Calculated properties

## trigonal VCl3 (P-31m, #162)
HSE06+D3 results
theoretical band-gap energy: 2.53 eV
experiment: VCl3 (R-3): band gap = 2.08 eV (film, 1 layer, 4.3 K, scanning tunnelling spectroscopy)

## monoclinic TiSn3S3Se5 (Pm, #6)
HSEsol+SOC results
theoretical band-gap energy: 0.69 eV

## tetragonal CaAlSi (I4_1md, #109)
DFT (PBEsol) results
theoretical band-gap energy: 0.00 eV
experiment: CaAlSi (P-6m2): band gap = 0 eV (a metal, no gap)

## tetragonal Sc2ZrAl5 (I4/mmm, #139)
optB88-vdW results
theoretical band-gap energy: 0.00 eV

## triclinic ordered SnS1.5Se0.5 (P-1, #2)
HSE06+D3 results
theoretical band-gap energy: 1.78 eV

## tetragonal Sn4SSeTe2 (P4mm, #99)
DFT (r2SCAN) results
theoretical band-gap energy: 0.00 eV

## V4Rh4Co (I4/mmm)
optB88-vdW results
theoretical band-gap energy: 0.00 eV

## Ba8CuGa2 (C2/m)
hybrid DFT (HSE06) results
theoretical band-gap energy: 0.00 eV

## tetragonal Co2PdSi2 (P4/mbm, #127), (100) facet, 6.6 Å thick film
WC results
theoretical band-gap energy: 0.00 eV

## Mg2CuAl, slab cut parallel to the (0001) plane, roughly 13 angstroms thick, using the ordered phase's crystallographic axes, outermost magnesium atoms replaced by zinc
DFT (r2SCAN) results
theoretical band-gap energy: 0.00 eV

## SrCaZn2Si2 (P-3m1), (11-20) surface, 6.3 Å film
BEEF-vdW results
theoretical band-gap energy: 0.00 eV

## tetragonal BaMgGe (P4/nmm, #129)
hybrid DFT (HSE06) results
theoretical band-gap energy: 0.00 eV

## tetragonal CrAl (P4/nmm, #129), (100) facet, 11.9 Å thick film
DFT (PBEsol) results
theoretical band-gap energy: 0.00 eV

## CaYCuTe3 (P21/m), (010) surface, 4.2 Å film
DFT (r2SCAN) results
theoretical band-gap energy: 1.76 eV

## LiBr, (11-20) film, about 8 Å thick, with Cl for the outermost Br
PBEsol+D3(BJ) results
theoretical band-gap energy: 5.30 eV

## hexagonal TaReSi (P-62m, #189), (10-10) facet, 11.8 Å thick film
r2SCAN+SOC results
theoretical band-gap energy: 0.00 eV
experiment: bulk TaReSi (Ima2): band gap = 0 eV (a metal, no gap)

## monoclinic Ba8Au2P (C2/m, #12), (100) facet, 6.6 Å thick film
hybrid DFT (HSE06) results
theoretical band-gap energy: 0.00 eV

## rhombohedral Ta3Nb4Co6 (R-3m, #166), (10-11) facet, 12.6 Å thick film
hybrid DFT (HSE06) results
theoretical band-gap energy: 0.00 eV

## tetragonal LiTlSe2 (I-42d, #122), (110) facet, 8.4 Å thick film
DFT (LDA) results
theoretical band-gap energy: 1.22 eV

## orthorhombic Ru2Co3 (Immm, #71), (001) facet, 12.6 Å thick film
hybrid DFT (HSE06) results
theoretical band-gap energy: 0.00 eV

## orthorhombic TaAu5 (Amm2, #38), (010) facet, 5.6 Å thick film
HSEsol results
theoretical band-gap energy: 0.00 eV

## trigonal Ag2CrO2 (P-3m1, #164), (10-10) facet, 5.0 Å thick film
hybrid DFT (HSE06) results
theoretical band-gap energy: 0.00 eV

## rhombohedral Ag5In (R32, #155)
DFT (PBEsol) results
theoretical band-gap energy: 0.00 eV

## Ta3FeIr4 (Cmmm)
DFT (r2SCAN) results
theoretical band-gap energy: 0.00 eV

## hexagonal NbCu2 (P6_3/mmc, #194), (10-10) facet, 4.2 Å thick film
DFT (r2SCAN) results
theoretical band-gap energy: 0.00 eV

## SrPO3F (P21/c), (001) surface, 3.4 Å film
HSEsol results
theoretical band-gap energy: 6.30 eV

## TaIrCo (P63/mmc), (10-10) surface, 3.7 Å film
HISS+SOC results
theoretical band-gap energy: 0.00 eV

## orthorhombic Ba2Au2Sn (Immm, #71), (100) facet, 7.1 Å thick film
hybrid DFT (HSE06) results
theoretical band-gap energy: 0.00 eV

## rhombohedral PtAg3 (R-3m, #166), (11-20) facet, 7.0 Å thick film
HISS results
theoretical band-gap energy: 0.00 eV

## tetragonal Hg4SSeTe2 (P-4m2, #115)
DFT (r2SCAN) results
theoretical band-gap energy: 0.00 eV

## V2Cr2GaSe8 (Imm2), (110) surface, 5.0 Å film
DFT (PBEsol) results
theoretical band-gap energy: 0.15 eV

## SnCl2 (C2/m), sheet, 1 layer
hybrid DFT (HSE06) results
theoretical band-gap energy: 3.14 eV
experiment: bulk SnCl2 (Pnma): band gap = 3.9 eV (300 K, diffuse reflectance)